At the PET-OMat-S (machine-learned potential) level, HfZrNbN₃ (space group P6₃mc, #186) shows an isotropic shear modulus μ (Hill approximation) of 143.5 GPa, an E_Hill of 364.2 GPa, a C11 of 480.8 GPa, a C12 of 157.1 GPa, a C13 of 148.4 GPa and a C33 of 493.9 GPa. According to HSE06 hybrid DFT, Bi₂N (space group I4₁/amd, #141) (remark: without LO-TO splitting) has a maximum zone-center phonon frequency (no LO-TO splitting) of 135 1/cm. According to DFT (PBEsol), Ti₂Au₂C (space group R-3m, #166) has an electrical resistivity at 300 K of 36.9 μΩ-cm. In experiments on unstrained LiCoO2 (R-3m), the volume is 8.06 Å³/atom (diffraction). According to r2SCAN meta-GGA, O3-lithium cobalt oxide (+2.4% uniaxial strain along [1-100]) has an atomic volume of 8.0 Å³/atom. According to r2SCAN+D4, Ba₂CN₂Br₂ (space group C2/m, #12) (remark: doubtful) has a harmonic mean of the directional hole effective masses of 2.521 m_0. According to DFT (PBEsol), Ga₂Te₅ (digallium pentatelluride) (space group I4/m, #87) (remark: doubtful) has a static k value of 25.5. At the r2SCAN meta-GGA level, ordered Ta₀.₅Nb₀.₅VAl (space group Imm2, #44) shows a density of states within about 0.4 eV of the Fermi energy of 0.793 states/eV per atom, a maximum zone-centre phonon frequency ω_max of the modelled cell of 524.6 1/cm and an energy of mixing ΔE_mix (reference states: TaVAl and NbVAl, both in space group Imma) of 1.690 meV per atom. At the HSEsol level, Ba₂Sb (space group Fm-3m, #225) (on the lattice of Ba2As) shows a density of states within about 0.2 eV of the Fermi energy of 0.477 states/eV per atom and an average vF of 5.024 10⁵ m/s. At the HSE06 hybrid DFT level, MgSn₂Se₃ (space group P-3m1, #164) (remark: doubtful) shows a calculated lowest direct band-gap energy E_dir of 0.237 eV. According to r2SCAN meta-GGA, CaZn₄SeTe₄ (space group Imm2, #44) has a minimum optical phonon frequency ω_min at the Γ point (imaginary modes negative) of 19.36 1/cm, a mean electronic dielectric constant ε∞ of 6.765 and an isotropically averaged refractive index n(λ → ∞) of 2.601. According to MACE-MPA-0 (machine-learned potential), FeSi2 (space group Fm-3m) (+1% biaxial strain in the (111) plane) has a minimum optical phonon frequency ω_min at the Γ point (imaginary modes negative) of 255.2 1/cm. According to DFT (PBEsol), MgZn₂SbAs (space group C2/m, #12) (remark: doubtful: the cell and its end members may not have kept one structure) has an energy of mixing ΔE_mix (reference states: MgZn₂As₂ and MgZn₂Sb₂, both in space group P-3m1) of 24.98 meV per atom.